## KBiP2Se6 in P21
r2SCAN+rVV10 results
calculated minimum vertical band gap in the presence of SOC: 1.48 eV

## CaYbI4 in P2/m
r2SCAN+rVV10 results
calculated minimum vertical band gap in the presence of SOC: 0.32 eV

## BaCaBiI in R-3m
r2SCAN+rVV10 results
calculated minimum vertical band gap in the presence of SOC: 1.73 eV

## AgHg3SbO6 in R-3c
r2SCAN results
calculated minimum vertical band gap in the presence of SOC: 1.19 eV

## Ta2Ir2AlSb in I-42d
r2SCAN results
calculated minimum vertical band gap in the presence of SOC: 0.76 eV

## K2ZnSnBr6 in R3
r2SCAN+rVV10 results
calculated minimum vertical band gap in the presence of SOC: 2.94 eV

## Tl3PaF8 in Pm-3m
r2SCAN results
calculated minimum vertical band gap in the presence of SOC: 3.35 eV

## AgMgIrCl6 in P-31c
r2SCAN results
calculated minimum vertical band gap in the presence of SOC: 2.12 eV

## Pb2InI5 in I4/mcm
r2SCAN+rVV10 results
calculated minimum vertical band gap in the presence of SOC: 1.68 eV

## NaTlCl4 in I41/a
r2SCAN+rVV10 results
calculated minimum vertical band gap in the presence of SOC: 2.45 eV

## TlH3As4O12 in P1
r2SCAN results
calculated minimum vertical band gap in the presence of SOC: 3.96 eV

## SbKrF7 in P21/c
r2SCAN+rVV10 results
calculated minimum vertical band gap in the presence of SOC: 3.26 eV

## BiGaTeO6 in P312
r2SCAN results
calculated minimum vertical band gap in the presence of SOC: 2.34 eV
experimental value: band gap 3.49 eV (298 K, UV-vis diffuse reflectance)

## Cs2Ag2TiTe4 in C222
r2SCAN+rVV10 results
calculated minimum vertical band gap in the presence of SOC: 1.40 eV

## Sr6TeSe3S2 in C2/m
r2SCAN+rVV10 results
calculated minimum vertical band gap in the presence of SOC: 2.29 eV

## Rb2BaThSe4 in P2/m
r2SCAN+rVV10 results
calculated minimum vertical band gap in the presence of SOC: 2.22 eV

## Rb4HI3 in P2/c
r2SCAN+rVV10 results
calculated minimum vertical band gap in the presence of SOC: 3.87 eV

## K4HfSb2F14 in P-1
r2SCAN results
calculated minimum vertical band gap in the presence of SOC: 5.37 eV

## LiLuNiSn in F-43m
r2SCAN results
calculated minimum vertical band gap in the presence of SOC: 0.98 eV

## CsRbLi4Sb2 in Pmm2
r2SCAN+rVV10 results
calculated minimum vertical band gap in the presence of SOC: 1.11 eV

## Na2MgSn2Se6 in C2/m
r2SCAN+rVV10 results
calculated minimum vertical band gap in the presence of SOC: 1.47 eV

## K3Hg2CdF9 in P-3m1
r2SCAN results
calculated minimum vertical band gap in the presence of SOC: 2.10 eV

## TlSc2IO8 in Cmmm
r2SCAN results
calculated minimum vertical band gap in the presence of SOC: 1.95 eV

## RbAsTe2 in P1
r2SCAN+rVV10 results
calculated minimum vertical band gap in the presence of SOC: 0.52 eV

## KAuF6 in R-3m
r2SCAN results
calculated minimum vertical band gap in the presence of SOC: 2.70 eV

## RbAuSe2 in Cmcm
r2SCAN+rVV10 results
calculated minimum vertical band gap in the presence of SOC: 1.15 eV

## K2Tl2HgBr6 in C2/m
r2SCAN+rVV10 results
calculated minimum vertical band gap in the presence of SOC: 2.17 eV

## PaZrN3 in C2/m
r2SCAN results
calculated minimum vertical band gap in the presence of SOC: 1.80 eV

## CsTlI2 in P4/mmm
r2SCAN+rVV10 results
calculated minimum vertical band gap in the presence of SOC: 2.89 eV

## KGaThBr6 in P-31c
r2SCAN+rVV10 results
calculated minimum vertical band gap in the presence of SOC: 3.39 eV

## Rb2RaTa2O7 in I4/mmm
r2SCAN results
calculated minimum vertical band gap in the presence of SOC: 2.57 eV

## Pb2Pt3O8 in C2/m
r2SCAN+rVV10 results
calculated minimum vertical band gap in the presence of SOC: 1.39 eV